First-principles data

At the r²SCAN level, Sr4As2O [I4mm] (remark: without LO-TO splitting) shows a highest Γ-point phonon frequency of 357 cm⁻¹.
According to GFN1-xTB (tight binding), ordered Ge0.7Si0.3 [R3m] (remark: without LO-TO splitting) has a highest Γ-point phonon frequency of 376 cm⁻¹.
According to GGA-PBEsol, Sc2Ge [P4/nmm] (remark: without LO-TO splitting) has a highest Γ-point phonon frequency of 275 cm⁻¹.
According to SevenNet-l3i5 (machine-learned potential), Zn8AgAu [P2/m] (remark: without LO-TO splitting) has a highest Γ-point phonon frequency of 189 cm⁻¹.
According to r²SCAN, ordered In0.8Ga0.2Sb [R3m] (remark: without LO-TO splitting) has a highest Γ-point phonon frequency of 206 cm⁻¹.
At the HSE level, Zr2NiPb [P21/m] (remark: without LO-TO splitting) shows a highest Γ-point phonon frequency of 198 cm⁻¹.
At the HSE level, CoAuIn4 [P4/mmm] (remark: without LO-TO splitting) shows a highest Γ-point phonon frequency of 196 cm⁻¹.
At the PET-OMat-S+D3(BJ) (machine-learned potential) level, Al4SiC4 [P63mc] (+1% uniaxial strain along [1-100]) (remark: without LO-TO splitting) shows a highest Γ-point phonon frequency of 878 cm⁻¹.
According to r²SCAN, Cu2PbGeCl6 [R-3] (remark: without LO-TO splitting) has a highest Γ-point phonon frequency of 261 cm⁻¹.
At the GGA-PBEsol level, Ba2ZnAl [P4/mmm] (remark: without LO-TO splitting) shows a highest Γ-point phonon frequency of 176 cm⁻¹.
According to GGA-PBEsol, HfW2C2 [Immm] (on the lattice of TiW2C2) (remark: without LO-TO splitting) has a highest Γ-point phonon frequency of 768 cm⁻¹.
According to r²SCAN, In2Al2P3Sb [Cm] (on the lattice of In2Al2As3Sb) (remark: without LO-TO splitting) has a highest Γ-point phonon frequency of 382 cm⁻¹.
According to r²SCAN, MgLa2SiO6 [I4/m] (-1.2% biaxial strain in the (001) plane) (remark: without LO-TO splitting) has a highest Γ-point phonon frequency of 790 cm⁻¹.
At the r²SCAN level, MnCo2Pb [Fm-3m] (remark: without LO-TO splitting) shows a highest Γ-point phonon frequency of 221 cm⁻¹.
According to HSE, CuO (cupric oxide) [P42/mmc] (+1.5% biaxial strain in the (100) plane) (remark: without LO-TO splitting) has a highest Γ-point phonon frequency of 502 cm⁻¹. In experiments on unstrained CuO (monoclinic (tenorite), C2/c), the highest zone-centre phonon is 625 cm⁻¹ (powder, 300 K, Raman spectroscopy).
According to GGA-PBEsol, Sr2ZnBi2 [Cmc21] (remark: without LO-TO splitting) has a highest Γ-point phonon frequency of 152 cm⁻¹.